{"formula": "Rb2VI2Br4", "sg": "Fmmm", "xc": "r²SCAN+rVV10", "maximum local magnetic moment [μ_B]": 1.08, "spontaneous magnetization [T]": 0.00, "energy of the lowest non-ferromagnetic order relative to the ferromagnetic state [meV per magnetic atom]": -1}
{"formula": "fluorite EuF2", "xc": "PBE", "maximum local magnetic moment [μ_B]": 6.75, "spontaneous magnetization [T]": 1.61, "magnitude of the spin polarisation P at the Fermi energy [%]": 96, "energy of the lowest non-ferromagnetic order relative to the ferromagnetic state [meV per magnetic atom]": 1}
{"formula": "Cu2OF2", "sg": "Fddd, orthorhombic", "xc": "r2SCAN", "maximum local magnetic moment [μ_B]": 0.67, "spontaneous magnetization [T]": 0.00, "energy of the lowest non-ferromagnetic order relative to the ferromagnetic state [meV per magnetic atom]": -18.5}
{"formula": "Ba2HoCu3O6", "sg": "P4/mmm, tetragonal", "xc": "HSE06", "remark": "4f moments left out", "maximum local magnetic moment [μ_B]": 0.67, "spontaneous magnetization [T]": 0.00}
{"formula": "Tl2MnO4", "sg": "C2/m, monoclinic", "xc": "r²SCAN+rVV10", "maximum local magnetic moment [μ_B]": 1.38, "spontaneous magnetization [T]": 0.00, "energy of the lowest non-ferromagnetic order relative to the ferromagnetic state [meV per magnetic atom]": -13.7}
{"formula": "MnAuSe4", "sg": "P2/m, monoclinic", "xc": "r2SCAN", "remark": "the magnetic order is undecided", "maximum local magnetic moment [μ_B]": 3.96, "spontaneous magnetization [T]": 0.33, "magnitude of the spin polarisation P at the Fermi energy [%]": 94, "energy of the lowest non-ferromagnetic order relative to the ferromagnetic state [meV per magnetic atom]": 2}
{"formula": "Eu2H2S", "sg": "P-3m1", "xc": "r2SCAN", "maximum local magnetic moment [μ_B]": 6.58, "spontaneous magnetization [T]": 1.72, "magnitude of the spin polarisation P at the Fermi energy [%]": 100, "energy of the lowest non-ferromagnetic order relative to the ferromagnetic state [meV per magnetic atom]": 26}
{"formula": "Fe2CoGa", "sg": "P-43m", "xc": "PBE", "maximum local magnetic moment [μ_B]": 2.58, "spontaneous magnetization [T]": 1.34, "magnitude of the spin polarisation P at the Fermi energy [%]": 39, "energy of the lowest non-ferromagnetic order relative to the ferromagnetic state [meV per magnetic atom]": 454, "measured": "Fe2CoGa (L2_1, Fm-3m): saturation moment per atom = 1.27 μB"}
{"formula": "TlPdSb2O8", "sg": "P-1", "xc": "r2SCAN", "maximum local magnetic moment [μ_B]": 0.56, "spontaneous magnetization [T]": 0.00, "energy of the lowest non-ferromagnetic order relative to the ferromagnetic state [meV per magnetic atom]": -10.1}
{"formula": "tetragonal GdSi2", "xc": "r2SCAN", "maximum local magnetic moment [μ_B]": 7.08, "spontaneous magnetization [T]": 0.00, "magnitude of the spin polarisation P at the Fermi energy [%]": 0.0, "energy of the lowest non-ferromagnetic order relative to the ferromagnetic state [meV per magnetic atom]": -31}
{"formula": "MnCoPtAl", "sg": "P4/nmm, tetragonal", "xc": "r2SCAN", "maximum local magnetic moment [μ_B]": 3.51, "spontaneous magnetization [T]": 1.12, "magnitude of the spin polarisation P at the Fermi energy [%]": 80, "energy of the lowest non-ferromagnetic order relative to the ferromagnetic state [meV per magnetic atom]": 62}
{"formula": "NaLi3MnH6", "sg": "R-3m, rhombohedral", "xc": "r2SCAN", "remark": "the magnetic order is undecided", "maximum local magnetic moment [μ_B]": 0.74, "spontaneous magnetization [T]": 0.11, "energy of the lowest non-ferromagnetic order relative to the ferromagnetic state [meV per magnetic atom]": -2}
{"formula": "Bi2MnO3F3", "sg": "P21, monoclinic", "xc": "r²SCAN+rVV10", "remark": "the magnetic order is undecided", "maximum local magnetic moment [μ_B]": 3.17, "spontaneous magnetization [T]": 0.39, "energy of the lowest non-ferromagnetic order relative to the ferromagnetic state [meV per magnetic atom]": 0.1}
{"formula": "CeAuAl3", "sg": "I4mm", "xc": "r2SCAN", "remark": "the magnetic order is undecided", "maximum local magnetic moment [μ_B]": 0.95, "spontaneous magnetization [T]": 0.00, "magnitude of the spin polarisation P at the Fermi energy [%]": 0.0, "energy of the lowest non-ferromagnetic order relative to the ferromagnetic state [meV per magnetic atom]": -2, "measured": "ordered moment = 1.05 μB (for Ce, at 0.3 K, by neutron diffraction, on a powder)"}
{"formula": "Cr2VSbO8", "sg": "Imm2", "xc": "PBE", "maximum local magnetic moment [μ_B]": 2.19, "spontaneous magnetization [T]": 0.00, "energy of the lowest non-ferromagnetic order relative to the ferromagnetic state [meV per magnetic atom]": -24}
{"formula": "Ag2FeIO6", "sg": "P21/c, monoclinic", "xc": "r2SCAN", "maximum local magnetic moment [μ_B]": 3.86, "spontaneous magnetization [T]": 0.00, "energy of the lowest non-ferromagnetic order relative to the ferromagnetic state [meV per magnetic atom]": -48.4}
{"formula": "Li3Fe2O5", "sg": "P1", "xc": "r²SCAN+U", "maximum local magnetic moment [μ_B]": 3.92, "spontaneous magnetization [T]": 0.00, "energy of the lowest non-ferromagnetic order relative to the ferromagnetic state [meV per magnetic atom]": -59}
{"formula": "ZrBr", "sg": "R3m, rhombohedral", "xc": "PBE", "maximum local magnetic moment [μ_B]": 0.34, "spontaneous magnetization [T]": 0.05, "magnitude of the spin polarisation P at the Fermi energy [%]": 11, "energy of the lowest non-ferromagnetic order relative to the ferromagnetic state [meV per magnetic atom]": 2}
{"formula": "CuFeF6", "sg": "Pn-3, cubic", "xc": "r²SCAN+U", "maximum local magnetic moment [μ_B]": 3.99, "spontaneous magnetization [T]": 0.35, "energy of the lowest non-ferromagnetic order relative to the ferromagnetic state [meV per magnetic atom]": 77}
{"formula": "weberite Na2NiFeF7", "xc": "r²SCAN+U", "maximum local magnetic moment [μ_B]": 4.08, "spontaneous magnetization [T]": 0.25, "energy of the lowest non-ferromagnetic order relative to the ferromagnetic state [meV per magnetic atom]": -40, "measured": "ordered moment = 5 μB (weberite, for Fe), saturation moment per atom = 0.209 μB (weberite type, single crystal)"}
{"formula": "Li2BaRh2", "sg": "I4/mmm", "xc": "r2SCAN", "maximum local magnetic moment [μ_B]": 0.54, "spontaneous magnetization [T]": 0.13, "magnitude of the spin polarisation P at the Fermi energy [%]": 60, "energy of the lowest non-ferromagnetic order relative to the ferromagnetic state [meV per magnetic atom]": 5}
{"formula": "CrBrCl", "sg": "Cmc21, orthorhombic", "xc": "r²SCAN+rVV10", "maximum local magnetic moment [μ_B]": 3.42, "spontaneous magnetization [T]": 0.00, "energy of the lowest non-ferromagnetic order relative to the ferromagnetic state [meV per magnetic atom]": -21}
{"formula": "YScFe4", "sg": "F-43m", "xc": "r2SCAN", "maximum local magnetic moment [μ_B]": 2.54, "spontaneous magnetization [T]": 0.89, "magnitude of the spin polarisation P at the Fermi energy [%]": 63, "energy of the lowest non-ferromagnetic order relative to the ferromagnetic state [meV per magnetic atom]": 74}
{"formula": "Cr4NiSb5", "sg": "C2", "xc": "r2SCAN", "maximum local magnetic moment [μ_B]": 3.33, "spontaneous magnetization [T]": 0.00, "magnitude of the spin polarisation P at the Fermi energy [%]": 0.0, "energy of the lowest non-ferromagnetic order relative to the ferromagnetic state [meV per magnetic atom]": -7}